Crystal, Space group, Case, Method, Remark, Highest-frequency Γ mode without LO–TO splitting [1/cm], observed
D1a MoNi4, -, "+3% (001) biaxial strain, out-of-plane dimension fixed", DFT (r2SCAN), without LO-TO splitting, 230, -
Zn3PI3, "Pm, no. 6", -, DFT (r2SCAN), without LO-TO splitting, 380, -
Bi12SnO20, I23, "-3.6% uniaxial strain along [111], other dimensions held", DFT (PBEsol), without LO-TO splitting, 631, -
AgBO2, "C2/c, no. 15", -, r²SCAN+rVV10, without LO-TO splitting, 1242, -
Ga5In2As4Sb3, "R3m, no. 160", -, SevenNet-l3i5 (machine-learned potential), without LO-TO splitting, 220, -
AlGaTe3, "Cc, no. 9", -, HSE12s, without LO-TO splitting, 346, -
Sn2GeSi5, "P3m1, no. 156", (0001) in-plane biaxial strain of +1.6%, DFT (PBEsol), without LO-TO splitting, 445, -
PtPd3, "Pm-3m, no. 221", keeping the PtNi3 lattice, DFT (r2SCAN), without LO-TO splitting, 358, -
K2NiF4-type Ca2SiO4, I4/mmm, -, r²SCAN+D4, without LO-TO splitting, 752, -
CaSb2SnO6, R3, +1.5% shear strain between [1-100] and [0001], DFT (r2SCAN), without LO-TO splitting, 718, -
VTiSiC3, "P3m1, no. 156", [11-20]–[1-100] shear strain: +2.4%, DFT (PBEsol), without LO-TO splitting, 781, -
Fe5Ga, "C2/m, no. 12", +2.4% axial strain along [010] at fixed cross-section, PET-OMat-S (machine-learned potential), without LO-TO splitting, 304, -
Pt2Mo-type VNi2, "Immm, no. 71", uniaxial strain ∥ [001]: +2%, hybrid DFT (HSE06), without LO-TO splitting, 280, -
AlBP2, "Pmn2_1, no. 31", uniaxial strain ∥ [100]: +1.5%, DFT (PBEsol), without LO-TO splitting, 682, -
Sr3NF3, "P2_1/m, no. 11", -, PET-MAD-S 1.6 (machine-learned potential), without LO-TO splitting, 435, -
Y6WO12, "R-3, no. 148", (11-20) in-plane biaxial strain of +1.5%, DFT (r2SCAN), without LO-TO splitting, 783, -
Bi4SeTe5, "R-3m, no. 166", uniaxial strain ∥ [1-100]: -0.8%, rVV10, without LO-TO splitting, 140, -
BeZn4S4Se, "Imm2, no. 44", -, DFT (PBEsol), without LO-TO splitting, 548, -
Fe3CoNi2, "P4/mmm, no. 123", -, DFT (PBEsol), without LO-TO splitting, 309, -
CaIrRuSi2, "I-4m2, no. 119", -, DFT (PBEsol), without LO-TO splitting, 410, -
Ir4Ga3Si, P4/mmm, -, DFT (PBEsol), without LO-TO splitting, 408, -
Sc3CoIn2, "P4/mmm, no. 123", (110) in-plane biaxial strain of +1.2%, PET-OMat-S (machine-learned potential), without LO-TO splitting, 264, -
anti-CdI2-type Ti2O, -, uniaxial strain ∥ [1-100]: +1%, hybrid DFT (HSE06), without LO-TO splitting, 503, -
BaNi3Cu2, "P6/mmm, no. 191", -, DFT (PBEsol), without LO-TO splitting, 277, -
HgSb2Se2Cl2, C2/m, -, optB88-vdW, without LO-TO splitting, 200, -
MnAl, "Pm-3m, no. 221", -, DFT (r2SCAN), without LO-TO splitting, 308, -
C2N2, "Pbca, no. 61", at p = 3 GPa, r²SCAN+D3(BJ), without LO-TO splitting, 2414, "C2N2 (Pbca) at ambient pressure: highest zone-centre phonon 2340 cm⁻¹ (20 K, Raman spectroscopy)"
Rb2CdF2Cl2, "I4/mmm, no. 139", at p = 4.5 GPa, DFT (PBEsol), without LO-TO splitting, 401, -
Cu2CdGeTe4, I-42m, at 0.5 GPa, DFT (r2SCAN), without LO-TO splitting, 225, -
BaNi2P2, I4/mmm, +3.6% biaxial strain in the (001) plane, HSE12, without LO-TO splitting, 337, -
SnPbTe2, R-3m, -, DFT (PBEsol), without LO-TO splitting, 110, "Pb0.5Sn0.5Te (alloy, cubic rocksalt, Fm-3m): highest zone-centre phonon 41.13 cm⁻¹ (300 K, inelastic neutron scattering)"
Pb7SnTe8, P4/mmm, -, PET-OMat-S (machine-learned potential), without LO-TO splitting, 100, -